First-principles data

Zr2CuGe2 (zirconium copper germanide) [C2/m] | RPBE | ΔE_ads(CO) at the RPBE level: -0.916 eV
NbO(PO4) [P4/n] | DFT (r2SCAN) | E_f: -2.69 eV/atom
Pr2Ni10H (praseodymium nickel hydride) [Cmm2], no spin | DFT (r2SCAN) | E_f: -0.19 eV/atom
HfPtGe (hafnium platinum germanide) [Pnma], (210) slab | DFT-PBEsol | work function Φ: 4.46 eV
delta-NiIn [Pm-3m], (110) slab | DFT (r2SCAN) (remark: on (110), O next to In, H to Ni) | r2SCAN activation energy for dissociation of adsorbed H2O: 1.06 eV | r²SCAN barrier height E_b for dissociative chemisorption of gaseous H2O: 0.82 eV | H2O dissociation TS energy (r2SCAN): 0.815 eV
potassium strontium orthovanadate [P212121] | DFT (r2SCAN) | average volume per atom: 15.4 Å^3/atom; vs measured: volume = 15.72 Å³/atom (diffraction)
sulvanite-type copper tantalum selenide [P-43m] | DFT (r2SCAN) | calculated density: 6.27 g cm⁻³ | energy above the lowest-energy combination of other phases: -90 meV atom⁻¹ | E_coh: 4.32 eV/atom
RbLi2PS4 [I-42m] | r²SCAN+rVV10 | magnetic moment per atom: 0.00 μB/atom